pyrite FeS2 by BLYP -> computed band gap 0.36 eV
calcium zinc iron oxide CaZnFe4O8 (space group R3m, No. 160) by rSCAN (remark: doubtful: so small a gap may close between the k-points) -> computed band gap 0.09 eV
manganese sulfide MnS2 (space group Pa-3, No. 205), on the lattice of MnSe2 by hybrid DFT (HSE06) -> computed band gap 0.00 eV [measured: unstrained MnS2 (Pa-3): band gap = 2.0 eV (approximate value quoted from Zhou et al.)]
cesium thallium nickel fluoride Cs2TlNiF6 (space group Fm-3m, No. 225), at 10 GPa by DFT (PBEsol) -> computed band gap 0.00 eV
PbSi2Ge3 (space group C222, No. 21), -1.5% biaxial strain in the (010) plane by DFT (PBEsol) -> computed band gap 0.00 eV
SnGeSi2O8 (space group Immm, No. 71) by r²SCAN+rVV10 -> computed band gap 3.33 eV
t-ZrO2, +1.6% uniaxial strain along [100], other dimensions held by GW (G0W0 from LDA) -> computed band gap 5.60 eV [measured: unstrained ZrO2 (tetragonal, P42/nmc): band gap = 5.8 eV]
sodium lithium barium nitride NaLiBa6N2 (space group P-6m2, No. 187), +3% biaxial strain in the (0001) plane by DFT (r2SCAN) -> computed band gap 0.00 eV
In6AlAs4Sb3 (space group R3m), +2% biaxial strain in the (0001) plane by SCAN -> computed band gap 0.00 eV
magnesium titanium oxide MgTiO3 (space group R-3c, No. 167), at 6 GPa by DFT (PBE) -> computed band gap 2.46 eV [measured: MgTiO3 (R-3) at ambient pressure: band gap = 3.7 eV (298 K)]
W-Re compound W3Re (space group P2/m, No. 10), -1% biaxial strain in the (001) plane by DFT (PBEsol) -> computed band gap 0.00 eV [measured: unstrained W3Re (A15, Pm-3n): band gap = 0 eV (a metal, no gap)]
hafnium tungsten molybdenum nitride Hf2WMoN4 (space group C2/m, No. 12), +2.4% uniaxial strain along [010] by DFT (PBE) -> computed band gap 0.00 eV
iron fluoride FeF2 (space group P4_2/mnm, No. 136) by HSEsol -> computed band gap 3.52 eV
Ti-Co compound TiCo (space group P4/nmm, No. 129) by r²SCAN+rVV10 -> computed band gap 0.00 eV [measured: TiCo (Pm-3m): band gap = 0 eV (a metal, no gap)]
PbSiP2 (space group P3m1, No. 156), -1.6% biaxial strain in the (0001) plane by DFT (LDA) -> computed band gap 0.00 eV
Zn2SSe (space group R3m), +0.8% uniaxial strain along [0001] by DFT (PBEsol) -> computed band gap 1.38 eV